Computed values

| Compound | Symmetry | Case | Functional | Remark | Result | expt. |
|---|---|---|---|---|---|---|
| trigonal MoWNb | P3m1 | -3% (0001) biaxial strain | SCAN | doubtful: the average over energy may be far from the value at the Fermi level itself, and can even change the other way | density of states within about 0.2 eV of the Fermi level 0.451 states/eV per atom | - |
| orthorhombic SnTiBa2O6 | Amm2 | - | DFT-PBEsol | - | formation energy -2.74 eV per atom | - |
| NdVO3 | Pm-3m | - | DFT-PBEsol | - | volume 11.0 Å³ per atom | volume = 11.77 Å³/atom (diffraction) |
| cubic PtFe | Pm-3m | - | DFT-PBE | not the ground state | net magnetic moment 1.72 μB per atom | PtFe (L1_0, P4/mmm): saturation moment per atom = 1.7 μB (approximate value, magnetometry) |
| TbRh4Co | Cmcm | - | DFT-PBE | - | lattice constant a 3.852 Å; lattice constant b 15.34 Å; lattice constant c 6.544 Å | - |
| InP3O9 | Cc | +1.6% biaxial strain in the (001) plane, other dimensions held | DFT-PBE | - | calculated smallest direct gap 4.191 eV | - |
| SnGe6Si | P3m1 | - | DFT-PBE | - | density of states within about 0.2 eV of the Fermi level 0.057 states/eV per atom | - |
| Li2InAlTe4 | I-4 | - | DFT-PBEsol | - | formation energy -0.62 eV per atom | - |
| trigonal Be2HgCdS4 | P3m1 | -0.75% [0001] uniaxial strain | DFT-PBEsol | - | volume 19.2 Å³ per atom | - |
| tetragonal PdPtFe3 | P4mm | - | DFT-PBEsol | - | net magnetic moment 1.77 μB per atom | - |
| rocksalt InN | Fm-3m | +0.75% [001] uniaxial strain | DFT (LDA) | - | calculated smallest direct gap 1.169 eV | unstrained InN (P63mc): band gap = 0.69 eV |
| LuYAl2O6 | P4/mmm | - | DFT-PBEsol | - | bulk modulus 219 GPa | - |
| AgI | Fm-3m | +0.8% biaxial strain in the (001) plane | PET-OMAD-S+D3(BJ) (machine-learned potential) | - | energy relative to the unstrained cell 0.997 meV/atom; mean in-plane stress, positive in tension 0.769 GPa | - |
| TiHf2Se3Te3 | - | two-dimensional (2D) nanosheet | DFT-r2SCAN | - | work function 5.01 eV | - |
| trigonal Al2Cr3Ti3C4 | P3m1 | - | PET-OMat-S (machine-learned potential) | without LO-TO splitting | highest zone-center phonon frequency 660 cm⁻¹ | - |
| RuCoPt2Si8 | P2/m | - | PET-OMat-S (machine-learned potential) | - | volume 15.1 Å³ per atom | - |
| orthorhombic GeBi2Se2Te2 | Imm2 | - | rev-vdW-DF2 | - | volume 32.4 Å³ per atom | - |
| monoclinic V3HfC4 | C2/m | at the lattice parameters of HfTi3C4 | revPBE | - | density of states within about 0.2 eV of the Fermi level 0.575 states/eV per atom | - |
| PbTi2ZrO6 | R32 | - | DFT-PBE | - | volume 12.1 Å³ per atom | - |
| HfCrC2 | P4/mmm | - | DFT-PBEsol | not the ground state | volume 10.5 Å³ per atom | - |
| cubic Zn2PdLi | Fm-3m | 5 GPa | DFT-r2SCAN | - | lattice constant a 5.944 Å; density 7.723 g/cm³; mean distance to the nearest neighbour 2.574 Å; mean distance from the Zn site to its 8 nearest neighbours 2.574 Å | - |
| Ti3Co3GeSi2 | P-6 | +1.2% uniaxial strain along [1-100] | DFT-PBEsol | - | density of states within about 0.2 eV of the Fermi level 0.788 states/eV per atom | - |
| tetragonal AlScY2N4 | I4/mmm | - | DFT-PBE | - | hole mass (harmonic mean over directions) 0.356 m_e; shear modulus (Hill average) 126.9 GPa; Young's modulus (Hill average) 305.9 GPa; elastic constant C11 315.9 GPa; elastic constant C12 93.70 GPa | - |
| hexagonal SiO2 | P6322 | +1.5% (11-20) biaxial strain | non-SCC DFTB (tight binding) | - | volume 15.1 Å³ per atom | unstrained SiO2 (P3121): volume = 12.62 Å³/atom (diffraction) |